Computed values

Within optPBE-vdW, ScGe2SbSe2S3 (Cm) is found to have a volume of 25 Å^3/atom.
GaCdCrF6 (P312) was studied in SevenNet-l3i5 (machine-learned potential), where its volume equals 16 Å^3/atom.
Ga3Zr5HfN3 (Cm) was studied in DFT (r2SCAN), where its volume equals 16 Å^3/atom.
Ag2Pt5Pd (Immm) (+1.6% uniaxial strain along [001]) was studied in rMS-RPBEl, where its volume equals 15 Å^3/atom.
NiCo2Ge2 (R3m) was studied in DFT (LDA), where its volume equals 11 Å^3/atom.
RbCsHgTe (F-43m) was studied in PET-OMat-S (machine-learned potential), where its volume equals 45 Å^3/atom.
BiLiTe2 (R-3m) was studied in DFT (LDA), where its volume equals 28 Å^3/atom.
NiSi2 (Fm-3m) (+1% uniaxial strain along [110]) was studied in vdW-DF2, where its volume equals 15 Å^3/atom. In experiments on unstrained NiSi2 (Fm-3m), the volume is 13.17 Å³/atom (diffraction).
T′-type La326 was studied in DFT (r2SCAN), where its volume equals 14 Å^3/atom. Measurements on La3Ni2O6 (I4/mmm) find a volume of 13.83 Å³/atom (298 K, diffraction).
Within optPBE-vdW, LiKTe (P-6m2) is found to have a volume of 32 Å^3/atom. Measurements on LiKTe (P4/nmm) find a volume of 30.12 Å³/atom (diffraction).
BiYNa2Te4 (P2/m) (+1% biaxial strain in the (100) plane) was studied in PET-OMAD-S+D3(BJ) (machine-learned potential), where its volume equals 30 Å^3/atom.
Within DFT (PBEsol), Mg4SiGe3N8 (P1) is found to have a volume of 11 Å^3/atom.
TaW3 (Immm) (-1% biaxial strain in the (001) plane) was studied in DFT (r2SCAN), where its volume equals 16 Å^3/atom.
CaSr2GeO (P4/mmm) was studied in MACE-MPA-0 (machine-learned potential), where its volume equals 24 Å^3/atom.
Within DFT (r2SCAN), CdNi2Ca (R-3m) is found to have a volume of 20 Å^3/atom.
Within PET-OMat-S (machine-learned potential), YSc2Au3 (P4/mmm) is found to have a volume of 21 Å^3/atom.